Formula	Space group	System	Functional	Remark	Result	experiment
Ca2 Fe1 O6 Sn1	P4/mmm	-	MACE-MPA-0 (machine-learned potential)	-	lowest optical phonon at the zone centre (negative if imaginary) -114.8 cm⁻¹	-
Cu1 Ir1	P-6m2	under biaxial strain of +2.25% in the (0001) plane	PBE	-	lowest optical phonon at the zone centre (negative if imaginary) 98.17 cm⁻¹	-
demicheleite-(Cl) (BiSCl)	-	under biaxial strain of +3% in the (001) plane, other dimensions fixed	PBE+D3(BJ)	-	lowest optical phonon at the zone centre (negative if imaginary) 15.52 cm⁻¹; mean electronic relative permittivity 7.054; long-wavelength refractive index (mean over directions) 2.656	-
cubic perovskite YAlO3	Pm-3m	-	LDA	-	lowest optical phonon at the zone centre (negative if imaginary) -62.63 cm⁻¹; mean electronic relative permittivity 4.645	YAlO3 (orthorhombic distorted perovskite (Pbnm), Pnma): electronic permittivity 3.7 (single crystal, along c, 300 K, spectroscopic ellipsometry)
ordered Ba2Mg0.5Zn0.5As2	I222	-	PET-OMat-S (machine-learned potential)	-	lowest optical phonon at the zone centre (negative if imaginary) 55.03 cm⁻¹	-
Ge5C3	P-43m	-2% uniaxial strain along [001]	PET-OMat-S (machine-learned potential)	-	lowest optical phonon at the zone centre (negative if imaginary) 137.4 cm⁻¹	-
Al1 Ga1 Zn1	P4mm	-	PET-MAD-S 1.6 (machine-learned potential)	doubtful: it relaxed to a cell whose proportions differ from the given one's by over 8%	lowest optical phonon at the zone centre (negative if imaginary) 55.91 cm⁻¹	-
Hg4ZnTe5	I-4m2	-	Stillinger-Weber (force field)	-	lowest optical phonon at the zone centre (negative if imaginary) 28.87 cm⁻¹	-
Hg1 Li6 O4	P42/nmc	-	MACE-MPA-0 (machine-learned potential)	-	lowest optical phonon at the zone centre (negative if imaginary) -68.02 cm⁻¹	-
ordered Hf0.5Zr0.5SSe	P-3m1	uniaxial strain ∥ [1-100]: +3%	r2SCAN+rVV10	-	lowest optical phonon at the zone centre (negative if imaginary) 24.75 cm⁻¹	-
As2 Cd1 Sr1 Zn1	P3m1	under biaxial strain of +3% in the (0001) plane	PBEsol+U	-	lowest optical phonon at the zone centre (negative if imaginary) 59.69 cm⁻¹	-
NaTl-type LiZn	Fd-3m	-	PBEsol	-	lowest optical phonon at the zone centre (negative if imaginary) 149.7 cm⁻¹	-
Co1 Pd1 Si2	Pmc21	-	PET-OMat-S (machine-learned potential)	-	lowest optical phonon at the zone centre (negative if imaginary) 114.6 cm⁻¹	-
YScAlN3	C2/m	-	PET-OMAD-S (machine-learned potential)	-	lowest optical phonon at the zone centre (negative if imaginary) -140.2 cm⁻¹	-
ordered Sn0.5Ge0.5Te	P4/mmm	under biaxial strain of +1% in the (100) plane	PET-OMat-S (machine-learned potential)	-	lowest optical phonon at the zone centre (negative if imaginary) -107.8 cm⁻¹	-
Se2 Si1	Ibam	cell parameters taken from SiS2	PBE+D3(BJ)	-	lowest optical phonon at the zone centre (negative if imaginary) 80.53 cm⁻¹; mean electronic relative permittivity 6.719; long-wavelength refractive index (mean over directions) 2.592	-